Simulation summary

thulium phosphate in I4<sub>1</sub>/amd
functional: optB88-vdW
remark: without LO-TO splitting
highest phonon wavenumber at q = 0 (without LO–TO splitting): 1029 1/cm
experiment: highest zone-centre phonon = 1061 cm⁻¹ (295 K, micro-Raman)

Be3Mn4Si3O12S in P-43n
functional: vdW-DF3-opt2
elastic stiffness c33: 159 GPa
elastic stiffness c44: 51.1 GPa
elastic stiffness c66: 51.1 GPa